Computed values

Calculations on Sr2CaRuO6 (space group I4/m) (-2.4% biaxial strain in the (001) plane) with HSE06 yield a net magnetic moment of 0.2 μB/atom.
Calculations on Mn2FeGa3 intermetallic (space group No. 123) with MS-PBEl yield a density of states within about 0.4 eV of the Fermi level of 0.468 states/eV per atom, a spin polarisation near the Fermi level of -17.33 % and a largest spin moment on one atom of 2.791 μB.
Calculations on CO2 (space group No. 225) with LDA yield a density of states within about 0.2 eV of the Fermi level of 0.556 states/eV per atom, a mean Fermi velocity of 4.148 10⁵ m/s and an energy relative to the P42/mnm structure of 3364 meV/atom.
With rev-vdW-DF2, we obtain for SiCl3 (space group R-3) (-1.6% biaxial strain in the (0001) plane) (remark: doubtful) a hole mass (harmonic mean over directions) of 2.395 m_e.
With PBEsol+DMFT, we obtain for GdMn2Si2 (space group I4/mmm) (+1.6% biaxial strain in the (001) plane, other dimensions held) a largest lasting moment of a d shell in the paramagnet of 1.939 μB and a largest instantaneous moment of a d shell of 2.620 μB.
Calculations on MgBi2O6 (magnesium bismuth oxide) (space group No. 136) (-1% biaxial strain in the (001) plane) with r2SCANh yield an onset of strong absorption (10 per μm) of 2.758 eV, a reflectance at 589 nm of 18.41 %, a refractive index at 589 nm of 2.460, an extinction coefficient at 589 nm of 0.299, a refractive index at 193 nm of 1.925 and an extinction coefficient at 193 nm of 0.782.
With r2SCAN, we obtain for BaIrCu2 (space group R-3m) (on the lattice of BaNiCu2) an elastic constant C13 of 34.72 GPa, an elastic constant C33 of 126.6 GPa, an elastic constant C44 of 8.74 GPa and a Poisson's ratio (Hill average) of 0.370.
Calculations on Ta5VRhSb (tantalum vanadium rhodium antimonide) (space group No. 25) with HSE06 yield a volume of 17 Å³/atom.
Calculations on Ba2RuPbS6 (barium ruthenium lead sulfide) (space group No. 123) with PBEsol yield a formation energy of -0.8 eV/atom.
Calculations on Ca3ZnO (calcium zinc oxide) (space group No. 221) (-1% biaxial strain in the (110) plane) with AM05 yield a density of states within about 0.2 eV of the Fermi level of 0.664 states/eV per atom, an energy relative to the unstrained cell of 1.582 meV/atom and a mean in-plane stress, positive in tension of -1.218 GPa.
With HSE06, we obtain for Sc6PtTe2 (scandium platinum telluride) (space group No. 189) a computed band gap of 0.0 eV.
Calculations on Cr2Te3 (space group R-3) with r2SCAN yield a volume of 26 Å³/atom. Experiment gives Cr2Te3 (P-31c) a volume of 24.27 Å³/atom (diffraction).
With RPA@r2SCAN, we obtain for HfZrMo2N4 (hafnium zirconium molybdenum nitride) (space group No. 156) (remark: doubtful: it includes the strain energy of another functional's geometry) a formation energy of -0.7 eV/atom.
Calculations on BaSrZr2O6 (barium strontium zirconium oxide) (space group No. 38) (-1% biaxial strain in the (100) plane) with PBEsol (remark: doubtful: the result may have an error that comes from the set-up or the analysis) yield a mean electron effective mass of 0.50 m_e.
Calculations on ordered Hf0.75Ti0.25O2 (space group No. 166) (at 12 GPa) with HSE06 yield a computed band gap of 3.7 eV.
Calculations on Mn2Fe9Co intermetallic (space group No. 187) with PBEsol (remark: doubtful) yield a density of states within about 0.4 eV of the Fermi level of 1.298 states/eV per atom.
Calculations on ZrMo2Se8 (zirconium molybdenum selenide) (space group No. 12) with r2SCAN+D3(BJ) yield a computed band gap of 0.0 eV.
With HSE03, we obtain for Hf3Ge2 (hafnium germanide) (space group No. 127) (at 7.5 GPa) a computed band gap of 0.0 eV. As measured, Hf3Ge2 (P4/mbm) at ambient pressure has a band gap of 0 eV (metallic, no gap).
Calculations on LaPdGa intermetallic (space group No. 187) with AM05 yield a volume of 22 Å³/atom.
Calculations on CuSiO3 (space group No. 148) with PBEsol yield a volume of 9 Å³/atom.
With HLE16, we obtain for Mg5Ni3O8 (magnesium nickel oxide) (space group No. 166) (spins up-up-down) a net magnetic moment of 0.1 μB/atom.
With SCAN, we obtain for FeB-type ZrGe (at 4 GPa) a density of states within about 0.2 eV of the Fermi level of 0.212 states/eV per atom.
With HSE06, we obtain for Hf3C2 (hafnium carbide) (space group No. 127) a computed band gap of 0.0 eV.
Calculations on T1-Mo5Si3 (at 6 GPa) with LDA yield a density of states within about 0.4 eV of the Fermi level of 0.638 states/eV per atom.